First-principles data

Formula; Space group; System; experimental value; Theory; Remark; Result
tetragonal Nb2WAl; P4/mmm, no. 123; -; -; MS2; doubtful: it includes the strain energy of another functional's geometry; enthalpy of formation -0.12 eV atom⁻¹
tetragonal TiSnS4; I-4, no. 82; 1 + 1 superlattice; -; DFT (PBEsol); -; enthalpy of formation -0.67 eV atom⁻¹
Zr2CN; Pmmn; 2 + 2 superlattice; -; DFT (PBEsol); -; average volume per atom 12.3 A^3/atom
Mo2RhCu5; Amm2; -; -; DFT-LDA; -; DOS within ~0.4 eV of EF 0.855 states/eV per atom
Hf3Zr3CN; P312; 2 + 2 superlattice; -; PET-OMAD-S (machine-learned potential); -; average volume per atom 17.5 A^3/atom
orthorhombic YLuGe2; Pmma, no. 51; 1 + 1 superlattice; -; r2SCAN+SOC; -; DOS within ~0.4 eV of EF 0.436 states/eV per atom
rhombohedral ZnCdC2N4; R-3m, no. 166; 1 + 1 superlattice; -; DFT-LDA; -; calculated band gap Eg 2.05 eV
tetragonal HfBi2; P4/nmm, no. 129; -; -; MS-B86bl; -; DOS within ~0.4 eV of EF 0.383 states/eV per atom
tetragonal Co4Rh; I4/m, no. 87; -; -; r2SCAN meta-GGA; -; average volume per atom 11.7 A^3/atom
monoclinic Co2NiCuAl2In2; Pm, no. 6; 2 + 2 superlattice; -; SevenNet-0 (machine-learned potential); -; enthalpy of formation -0.24 eV atom⁻¹
wurtzite MgO; -; -; MgO (Fm-3m): volume = 9.44 Å³/atom (diffraction); r2SCAN meta-GGA; -; average volume per atom 11.8 A^3/atom
KNaNb2O6; P4/mmm; 1 + 1 superlattice; -; GW (G0W0@HSE06); -; calculated band gap Eg 3.11 eV